We ran optB86b-vdW on a neutral Sn-on-Cd antisite in CdO₄Sn₃ [P2₁/m, monoclinic] (32-atom cell, from the pure elements) (remark: doubtful: it includes the strain energy of another functional's geometry) and found that its energy of formation is -1.73 eV.

When Ba replacing Sr (site 2 of 2) in O₉RuSr₃Ti₂ [P3̄m1, trigonal] (1 in 6) is calculated with optB88-vdW, the near-Fermi-level density of states (DOS, window half-width ≈ 0.4 eV) is 0.227 states/eV per atom, the spin polarization ratio near the Fermi energy is -36.89 %, the total spin magnetic moment of the cell is 3.999 μB and the maximum spin magnetic moment on a single atom is 1.298 μB.

We ran HSE06 on Re replacing Bi (6-fold site) in BiO₂ [P1̄, triclinic] (1 in 12) (remark: doubtful) and found that its calculated largest eigenvalue gap in the neighborhood of the Fermi level is 1.173 eV. In the lab, undoped BiO2 (C2/c) shows a band gap of 2.0 eV (powder).

When a neutral vacancy on the Sc sublattice in thiospinel MnS₄Sc₂ (28-atom cell) is calculated with r²SCAN (remark: not the ground state), the total spin magnetic moment of the cell is 17 μB and the maximum spin magnetic moment on a single atom is 4.236 μB.

We ran HSE06 on the (0 0 1) facet of BaO₃Ti [C2/c, monoclinic] (5.9 Å film) and found that its electron affinity is 1.46 eV. Measurements on BaO3Ti (P4mm) find an electron affinity of 3.82 eV.

We ran PET-OMAD-S (machine-learned potential) on Nb substituting for Zr in ZrTiAu6 [C2/m] (1 in 4) and found that its substitutional energy is 1.62 eV.

We ran optB88-vdW on a neutral vacancy on the Sb sublattice (next to 2 Al and 2 In) in Al₃AsInSb₃ [Pm, monoclinic] (32-atom cell) (remark: doubtful) and found that its total spin magnetic moment of the cell is 0.128 μB and its maximum spin magnetic moment on a single atom is 0.014 μB.

We ran PBEsol on the (101̄1) facet of Ag₄In [R3̄m, rhombohedral] (5.1 Å film) and found that its surface energy per unit area is 0.83 J/m2.